DFT results

Al5InAs3P3 (#156)
functional: PBEsol
hole effective mass (harmonic mean over directions): 0.280 mₑ
Hill shear modulus: 39.38 GPa
polycrystalline Young's modulus (Hill): 100.7 GPa
elastic constant C11: 135.7 GPa
elastic constant C12: 49.23 GPa

Ni3Ru3Mo2NbW3 (#2)
functional: PET-OMat-S (machine-learned potential)
K0: 254 GPa

HgTi (#129)
functional: AM05
volume: 18.5 Å³/atom
experiment: HgTi (P4/mmm): volume 18.29 Å³/atom (diffraction)

VCo2Si2 (#139)
functional: vdW-DF3-opt2
D(E) averaged from about 0.2 eV below to about 0.2 eV above EF: 0.711 states/eV per atom

ZrIBr2 (#40)
functional: OFR2
computed E_gap: 0.00 eV

CdBeSe2 (#31)
functional: PET-OMat-S (machine-learned potential)
K0: 54 GPa

MoIr (P4/mmm)
functional: PBEsol
intrinsic resistivity at 300 K: 6.9 μΩ cm

rubidium hexabromoplatinate (Rb2PtBr6) (#225), in the unit cell of Rb2PtCl6
functional: HSE06
computed direct band gap: 2.049 eV

GeSiO4 (I-4)
functional: r2SCAN
remark: without LO-TO splitting
highest optical phonon frequency at Γ: 1030 cm⁻¹

CdZn3As4P4 (#1)
functional: r2SCAN+rVV10
formation enthalpy: -0.15 eV/atom

Ag8SeF6 (R-3)
functional: SevenNet-0 (machine-learned potential)
lowest optical phonon frequency at Γ (imaginary shown as negative): 12.08 cm⁻¹

L12 Ni3Ti (#221)
functional: EAM (force field)
Hill shear modulus: 60.05 GPa
polycrystalline Young's modulus (Hill): 157.8 GPa
elastic constant C11: 183.9 GPa
elastic constant C12: 119.5 GPa
elastic constant C44: 91.02 GPa
Hill-averaged Poisson ratio: 0.314

Y3GeSe2 (C2/m)
functional: SevenNet-l3i5 (machine-learned potential)
maximum zone-centre phonon frequency ω_max of the modelled cell: 216.5 cm⁻¹

ordered AlP0.5Sb0.5 (#26), +1% isotropic strain within the (001) plane
functional: r2SCAN
lattice constant a: 4.142 Å
unit cell dimension b: 7.187 Å
cell length c: 6.724 Å
crystal density: 3.430 g/cm3
average nearest-neighbor distance: 2.466 Å
shortest Al–neighbor distance in the first coordination shell: 2.391 Å

Ti7Ge (#200), in the unit cell of V7Ge
functional: PBEsol
D(E) averaged from about 0.2 eV below to about 0.2 eV above EF: 1.404 states/eV per atom

InGa5P5Sb (P3m1), -1.2% biaxial strain in the (0001) plane
functional: PBEsol
volume: 21.9 Å³/atom

L12 Pd3Cr (#221), +2.25% shear, axes [110] and [001]
functional: r2SCAN+rVV10
remark: not the ground state
magnetic moment per atom: 0.79 μB/atom

LuAlSi (Cmcm)
functional: r2SCAN
D(E) averaged from about 0.2 eV below to about 0.2 eV above EF: 0.254 states/eV per atom
orientationally averaged unscreened plasma frequency: 4.498 eV
directionally averaged resistivity–mean free path product: 18.85 10⁻¹⁶ Ω m²

CdI2-type silicon disulfide, +3.6% shear, axes [11-20] and [0001]
functional: rev-vdW-DF2
strain energy: 0.761 meV per atom
shear stress σs: 0.368 GPa

C40 vanadium disilicide (#180), uniaxial strain ε = -1.2% along [11-20]
functional: r2SCAN
lowest optical phonon frequency at Γ (imaginary shown as negative): 158.3 cm⁻¹

TiSn3Se8 (P2/m), +1.2% uniaxial strain along [100]
functional: rev-vdW-DF2
D(E) averaged from about 0.4 eV below to about 0.4 eV above EF: 0.338 states/eV per atom
strain energy: 0.920 meV per atom
uniaxial stress σ (positive in tension): 0.967 GPa

AgCa (#63), in the unit cell of YAg
functional: PBEsol
average nearest-neighbor distance: 2.946 Å
mean bond length between the Ca site and its 7 nearest neighbours: 3.062 Å

B3P2N (#63)
functional: r2SCAN+rVV10
volume: 13.6 Å³/atom

TaAlPb2O6 (#225), -1% isotropic strain within the (001) plane
functional: LDA
volume: 11.5 Å³/atom

HfNb3C2N2 (P3m1)
functional: MACE-MPA-0 (machine-learned potential)
K0: 251 GPa

Ti2CN4 (P-3m1)
functional: PBE0
computed E_gap: 2.61 eV

RuOsSrO6 (#149)
functional: RPA@r2SCAN
energy of mixing ΔE_mix (reference states: SrRu2O6 and SrOs2O6, both in space group P-31m): -39.02 meV per atom

ScRbTeSe (#1)
functional: PET-MAD-S 1.6 (machine-learned potential)
K0: 36 GPa

tin diselenide (SnSe2) (#160)
functional: rVV10
remark: doubtful: it relaxed to a cell whose proportions differ from the given one's by over 8%
volume: 26.2 Å³/atom
experiment: SnSe2 (P-3m1): volume 25.73 Å³/atom (diffraction)

TiHf5S6 (#189)
functional: rev-vdW-DF2
D(E) averaged from about 0.4 eV below to about 0.4 eV above EF: 0.149 states/eV per atom

PtSi (Pm-3m), on the lattice of RuSi
functional: r2SCAN
remark: without LO-TO splitting
highest optical phonon frequency at Γ: 227 cm⁻¹

Nb2TiSi6 (#21)
functional: BEEF-vdW
D(E) averaged from about 0.2 eV below to about 0.2 eV above EF: 0.264 states/eV per atom